Computed values

[LDA] CaO, at a pressure of 4 GPa: C44 = 81.35 GPa, VRH Poisson's ratio = 0.236, polycrystalline longitudinal sound velocity = 8.622 km s⁻¹, transverse wave speed c_T in a polycrystalline solid = 5.065 km s⁻¹, elastic Debye temperature θ_D = 716.8 K; vs experiment: CaO (NaCl type, Fm-3m) at ambient pressure: C44 = 81 GPa (single crystal, 298 K, adiabatic); CaO (lime, Fm-3m) at ambient pressure: Poisson's ratio = 0.21; CaO (rock salt, Fm-3m) at ambient pressure: longitudinal speed of sound = 7.933 km/s (273 K, Hill average of single-crystal constants, ultrasonic pulse), transverse speed of sound = 4.739 km/s (273 K, Hill average of single-crystal constants, ultrasonic pulse), Debye temperature = 673 K (single crystal, 298 K, from elastic constants, Hill average from single-crystal constants)
[PBEsol] Nb₂VCN₂ (space group P-6m2, hexagonal): D(E) averaged from about 0.2 eV below to about 0.2 eV above E_F = 0.415 states/eV per atom, G_VRH = 195.2 GPa, Young's modulus (Voigt–Reuss–Hill average) = 486.0 GPa, C11 = 554.2 GPa, C12 = 208.4 GPa, C13 = 130.0 GPa
[optB86b-vdW] alpha-B (space group R-3m, rhombohedral) (remark: doubtful): electron effective mass = 1.92 mₑ; vs experiment: B (β-rhombohedral, R-3m): electron mass = 4.5 m_e
[B3PW91] rock-salt CaSe (space group Fm-3m): computed direct gap E_g,dir = 4.707 eV; vs experiment: smallest direct gap = 4.9 eV (at an unstated temperature)
[PBEsol] SnCu₂Ag (space group P-6m2, hexagonal): lowest Γ-point phonon frequency excluding acoustic modes (imaginary reported as negative) = 85.63 cm-1
[GW (G0W0 from PBE)] CaCl2-type CaBr2 (space group Pnnm): computed direct gap E_g,dir = 6.840 eV
[PBEsol] B1 TaC, +1.6% biaxial strain parallel to (001), zero out-of-plane strain (remark: without LO-TO splitting): ω_max(Γ) = 565 cm-1
[GW (G0W0 from PBE)] NaNCO (space group R3m, rhombohedral): computed direct gap E_g,dir = 7.904 eV
[PBEsol] AlRu₂Nb (space group P4/mmm, tetragonal): D(E) averaged from about 0.2 eV below to about 0.2 eV above E_F = 0.298 states/eV per atom, average Fermi velocity = 4.621 10⁵ m/s, G_VRH = 115.9 GPa, Young's modulus (Voigt–Reuss–Hill average) = 299.3 GPa, C11 = 385.6 GPa, C12 = 162.6 GPa
[rVV10] W₇Ti (space group Im-3m, cubic) (remark: doubtful): D(E) averaged from about 0.2 eV below to about 0.2 eV above E_F = 0.400 states/eV per atom
[GW (G0W0 from PBEsol)] ScLiS₂ (space group R-3m, rhombohedral): computed direct gap E_g,dir = 4.175 eV
[PET-OMat-S (machine-learned potential)] Ti2NbRu3 (space group P4/mmm): C44 = 87.88 GPa, VRH Poisson's ratio = 0.314, polycrystalline longitudinal sound velocity = 6.090 km s⁻¹, transverse wave speed c_T in a polycrystalline solid = 3.172 km s⁻¹, elastic Debye temperature θ_D = 427.7 K
[PBEsol] ZnHgSSe (space group R3m, rhombohedral): lowest Γ-point phonon frequency excluding acoustic modes (imaginary reported as negative) = 30.82 cm-1
[EAM (force field)] Al₅TaTi₂ (space group P4/mmm, tetragonal): average volume per atom = 17.1 Å^3/atom
[GW (G0W0 from PBE)] wurtzite BP, (0001) in-plane biaxial strain of +2%: computed direct gap E_g,dir = 3.487 eV; vs experiment: BP (F-43m): smallest direct gap = 4.25 eV (film, photo- and electroreflectance)
[PET-OMAD-S (machine-learned potential)] Al₃Cu (space group I4/mmm, tetragonal) (remark: without LO-TO splitting): ω_max(Γ) = 330 cm-1
[non-SCC DFTB (tight binding)] zincblende BN: directional harmonic mean hole mass ⟨1/m_h*⟩⁻¹ = 0.637 mₑ
[PBEsol] antifluorite Li₂Te, +1.2% strain applied along the [111] axis: bulk modulus K = 26 GPa
[PBEsol] SrAlSiH (space group P3m1): lattice constant a = 4.203 angstrom, c-axis length = 4.799 angstrom, D_calc = 3.250 g/cm³, nearest-neighbor distance averaged over all atoms = 2.114 angstrom, mean Sr–neighbor distance (3 nearest neighbors) = 2.467 angstrom; vs experiment: a = 4.214, c = 4.952 Å (powder)
[PBE+D4] InN, (0001) in-plane biaxial strain of +3%: strain energy = 20.14 meV/atom, average in-plane stress (σ_xx + σ_yy)/2 (tensile > 0) = 6.488 GPa
[PET-OMAD-S (machine-learned potential)] CdMgSe2 (space group P3m1): bulk modulus K = 47 GPa
[r2SCAN] Ti₂ZrHfN₄ (space group I-4m2, tetragonal): lattice constant a = 4.423 angstrom, c-axis length = 8.806 angstrom, D_calc = 8.126 g/cm³, nearest-neighbor distance averaged over all atoms = 2.181 angstrom
[rev-vdW-DF2] Li (space group Im-3m), -1.6% biaxial strain in the (001) plane: (ρλ)_ab = 9.451 10⁻¹⁶ Ω m², out-of-plane (c-axis) ρλ product = 9.509 10⁻¹⁶ Ω m², strain energy = -0.158 meV/atom, average in-plane stress (σ_xx + σ_yy)/2 (tensile > 0) = -0.013 GPa
[PET-OMAD-S (machine-learned potential)] AgAlSi (space group P4/nmm): lowest Γ-point phonon frequency excluding acoustic modes (imaginary reported as negative) = 30.63 cm-1
[PBEsol] antifluorite K₂O (space group Fm-3m, cubic): average volume per atom = 21.3 Å^3/atom; vs experiment: volume = 22.22 Å³/atom (diffraction)
[PBE] zinc-blende CdS (space group F-43m): average volume per atom = 25.9 Å^3/atom; vs experiment: volume = 24.81 Å³/atom (diffraction)
[GW (G0W0 from PBE)] 3C-SiC, +1% strain applied along the [001] axis: computed direct gap E_g,dir = 5.597 eV; vs experiment: unstrained SiC (cubic, F-43m): smallest direct gap = 6.0 eV (300 K)
[r2SCAN] TiInN2 (space group P4/mmm), 1 + 1 superlattice: D_calc = 7.054 g/cm³, nearest-neighbor distance averaged over all atoms = 2.214 angstrom, lattice constant a = 3.131 angstrom, c-axis length = 4.580 angstrom, mean Ti–neighbor distance (6 nearest neighbors) = 2.239 angstrom, mean In–neighbor distance (6 nearest neighbors) = 2.239 angstrom
[LDA] W2MoN3 (space group P-6m2): average volume per atom = 9.8 Å^3/atom
[LDA] Al₂MoZr₃N₂ (space group P3m1, trigonal): D(E) averaged from about 0.2 eV below to about 0.2 eV above E_F = 0.382 states/eV per atom
[rigid-ion Morse (force field)] MgZnO2 (space group P4/mmm), +0.8% biaxial strain in the (110) plane: average volume per atom = 9.4 Å^3/atom
[PW91] rocksalt BaSe, at a pressure of 2 GPa: computed bandgap = 1.94 eV; vs experiment: BaSe (NaCl type, Fm-3m) at ambient pressure: band gap = 3.42 eV (single crystal, 2 K, indirect, X conduction band to Gamma valence band)